compound & symmetry & system & method & remark & calculated energy gap [eV] & measured \\
\hline
Cs$_2$K$_2$BeSb$_2$ & R$\bar{3}$m & - & RS-DDH & - & 1.8 & - \\
SnSi$_4$ & C2/m & - & evGW0@r²SCAN & - & 0.7 & - \\
ZrTiGeS6 & P3m1 & - & HSE06 hybrid DFT & - & 0.9 & - \\
LaAu$_4$ & I4/mmm & - & optB86b-vdW & - & 0.0 & - \\
CsRbNaAlH$_6$ & F$\bar{4}$3m & (001) plane strained biaxially by +1% & HISS & - & 3.7 & - \\
Zr$_3$Nb$_3$N$_4$ & R32 & - & DFT (PBEsol) & - & 0.0 & - \\
CrAu5 & Cmmm & -1.5% biaxial strain in the (001) plane & HSE06 hybrid DFT & - & 0.0 & - \\
Rh$_3$Al & P4/mbm & - & HSE12s & - & 0.0 & - \\
SiGe3O8 & C2/m & - & HSE06 hybrid DFT & - & 4.5 & - \\
Cu$_2$Ga$_2$SeS$_3$ & C2 & - & r2SCAN meta-GGA & - & 1.1 & CuGaS1.5Se0.5 (alloy, I-42d): optical gap = 2.14 eV (temperature not clearly stated, probably 77 K, absorption) \\
ScGaN$_2$ & R$\bar{3}$m & -1% [0001] uniaxial strain & DD-RSH-CAM & - & 2.8 & - \\
AgCuO2 & Pmmm & - & HSEsol+SOC & doubtful: the run may have ended in a false, metastable or unconverged electronic or spin state & 0.0 & - \\
Mg$_2$LuAg & F$\bar{4}$3m & lattice fixed to that of Mg$_2$LaAg & HSEsol & - & 0.0 & - \\
ZrTi$_5$N$_6$ & P4/mmm & - & HSE06 hybrid DFT & - & 0.0 & - \\
LaMgNi2Ga2 & P-3m1 & at 9 GPa & HSE06 hybrid DFT & - & 0.0 & - \\
monoclinic Sc$_2$O$_3$ & - & -0.75% [001] uniaxial strain & HISS & - & 6.1 & unstrained Sc2O3 (Ia-3): band gap = 5.7 eV \\
CdHgZn$_2$S$_4$ & Cm & - & HSE06 hybrid DFT & - & 2.0 & - \\
Al$_4$N$_2$PSb & Pm & +1% [001] uniaxial strain & HSE06 hybrid DFT & - & 0.0 & - \\
antifluorite K$_2$S & - & - & HSE06 hybrid DFT & - & 3.3 & - \\
Cu$_2$Bi$_2$O$_2$SSe & P4mm & -1.2% [001] uniaxial strain & DSH & - & 1.4 & unstrained BiCuOS0.5Se0.5 (alloy, P4/nmm): band gap = 0.89 eV (infrared diffuse reflectance) \\
Hf$_2$ZrRuN$_4$ & P4mm & - & HSE06 hybrid DFT & - & 0.0 & - \\
SrCaIr$_2$Si$_2$ & P4mm & - & HSE06 hybrid DFT & - & 0.0 & - \\
MnNi$_5$ & Cmmm & applied [100]–[010] shear of +2.25% & HISS & - & 0.0 & - \\
BaCa2O3 & Immm & - & r²SCAN+rVV10 & - & 2.8 & - \\